| compound | symmetry | case | functional | remark | result | expt. |
|---|---|---|---|---|---|---|
| β-tin Si | I41/amd | - | DFT-PBE | - | DOS near E$_{F}$ (about ±0.2 eV) 0.361 states/eV per atom; ⟨v$_{F}$⟩ 12.46 10⁵ m/s | - |
| PdCo$_{2}$ | P6$_{3}$/mmc | (10$\bar{1}$0) surface plane, film thickness 14.5 Å | DFT-PBE | - | DOS near E$_{F}$ (about ±0.2 eV) 1.306 states/eV per atom; spin polarization around the Fermi energy -76.28 %; largest atomic spin magnetic moment 2.032 Bohr magnetons | - |
| ThPd | Pnma | - | DFT-r2SCAN | - | E$_{f}$ -0.8 eV per atom | - |
| ordered LiTa$_{0.5}$Nb$_{0.5}$O$_{3}$ | R3 | - | DFT-PBEsol | - | Voigt–Reuss–Hill shear modulus 76.83 GPa; E$_{Hill}$ 190.2 GPa; C$_{11}$ 213.8 GPa; C$_{12}$ 56.65 GPa; C$_{13}$ 75.57 GPa; C$_{33}$ 252.4 GPa | - |
| Zr4CN3 | C2/m | - | DFT-r2SCAN | - | cell parameter a 12.34 Å; b 3.212 Å; c 5.559 Å | - |
| SrSc$_{2}$HfGe$_{2}$ | I4mm | - | SevenNet-l3i5 (machine-learned potential) | without LO-TO splitting | maximum zone-center phonon frequency (no LO-TO splitting) 255 cm-1 | - |
| ordered Hf$_{0.5}$Zr$_{0.5}$N | C2/m | (010) surface plane, film thickness 6.5 Å | DFT-PBE | - | DOS near E$_{F}$ (about ±0.2 eV) 0.469 states/eV per atom | - |
| TiGeSi | F222 | - | DFT-PBEsol | doubtful: it includes the strain energy of another functional's geometry | E$_{f}$ -0.6 eV per atom | - |
| Mg3ZnO4 | Cmmm | neutral Zn vacancy, 32-atom cell | vdW-DF-cx | - | net spin magnetic moment per cell 2 Bohr magnetons; largest atomic spin magnetic moment 0.229 Bohr magnetons | - |
| Mo | Im$\bar{3}$m | (110) surface plane, film thickness 17.9 Å | PW91 | - | theoretical bandgap 0.0 eV | bulk Mo (Im-3m): band gap = 0 eV (a metal, no gap) |
| LaCuAl$_{3}$ | I4mm | (100) surface plane, film thickness 8.6 Å | DFT-PBE | - | surface formation energy 1.3 J/m^2 | - |
| K2TiWO6 | Amm2 | N substituting for O (next to 1 W), 1 in 18 | DFT-r2SCAN | doubtful | DOS near E$_{F}$ (about ±0.4 eV) 0.146 states/eV per atom | - |
| Tl$_{2}$O | R$\bar{3}$m | 2D sheet, 1L | LDA (VWN) | - | average electron effective mass 0.11 m_e | - |
| Pd | Fm$\bar{3}$m | (001) surface plane, film thickness 5.8 Å | DFT-PBEsol | - | DOS near E$_{F}$ (about ±0.2 eV) 2.238 states/eV per atom | - |
| LaAuAl$_{3}$ | I4mm | - | PET-OMAD-S (machine-learned potential) | - | volume per atom 20 Å³ per atom | - |
| rock-salt HfC | Fm-3m | (001) surface, 16.1 Å film | DFT-PBE | - | DOS near E$_{F}$ (about ±0.2 eV) 0.125 states/eV per atom | - |
| In$_{4}$GaAlN$_{6}$ | Cm | (010) surface plane, film thickness 10.2 Å | PBE0@PBE | - | theoretical bandgap 2.3 eV | - |
| B2 Ir2 Zn1 | No. 139 | - | DFT-PBE | - | E$_{f}$ -0.3 eV per atom | - |
| t-Te | - | - | DFT-PBE | - | volume per atom 35 Å³ per atom | volume = 33.94 Å³/atom (diffraction) |
| SnGe4SiN8 | C2/m | Ga substituting for Ge (4-fold site), 1 in 8 | revTPSS | - | net spin magnetic moment per cell 0.939 Bohr magnetons; largest atomic spin magnetic moment 0.102 Bohr magnetons | - |
| rhombohedral BiAlO3 | R3c | - | HSE06@PBE | - | theoretical smallest direct gap 4.039 eV | - |
| Rh | P6$_{3}$/mmc | neutral Rh vacancy (site 2 of 2), 36-atom simulation cell, with respect to the elemental phases | GFN1-xTB (tight binding) | - | E$_{f}$ 0.8 eV | - |
| VNbCN | P3m1 | neutral Nb vacancy, under -1.5% of biaxial strain in the (0001) plane, 36-atom cell, from the pure elements | rVV10 | doubtful: it includes the strain energy of another functional's geometry | E$_{f}$ 2.1 eV | - |
| NbMoCN | P3m1 | P incorporated on the C sublattice, 1 out of 9 | DFT-PBEsol | - | DOS near E$_{F}$ (about ±0.4 eV) 0.315 states/eV per atom | - |
| ordered Hg$_{0.2}$Zn$_{0.8}$Se$_{0.6}$Te$_{0.4}$ | R3m | (11$\bar{2}$0) surface plane, film thickness 8.3 Å | DFT (LDA) | - | electron affinity 4.0 eV | - |
| CsLiH$_{4}$SO$_{5}$ | Cm | neutral O-site vacancy (site 1 of 4), 24-atom simulation cell, with respect to the elemental phases | DFT-PBE | - | E$_{f}$ 3.6 eV | - |
| Hf3VO8 | C2/m | - | SevenNet-l3i5 (machine-learned potential) | - | Θ$_{D}$ (elastic) 471.6 K | - |
| Si$_{2}$CN$_{4}$ | Aea2 | (100) surface plane, film thickness 13.8 Å | optB88-vdW | - | electron affinity 3.1 eV | - |
| zinc-blende GaP | F-43m | neutral P-on-Ga antisite, 32-atom cell, P-rich | MACE-MPA-0+D3(BJ) (machine-learned potential) | - | E$_{f}$ 1.4 eV | - |
| Zr$_{3}$Se$_{2}$S$_{4}$ | - | 2D sheet | DFT-PBE | - | electron affinity 5.2 eV | - |
| V$_{2}$Cl | C222 | (001) surface plane, film thickness 11.5 Å | DFT-PBE | - | workfunction 4.5 eV | - |
| WC-type MoN | - | (11$\bar{2}$0) surface plane, film thickness 5.7 Å | DFT-PBE | - | workfunction 4.4 eV | MoN (phase not stated): work function = 5.33 eV (capacitor top electrode material) |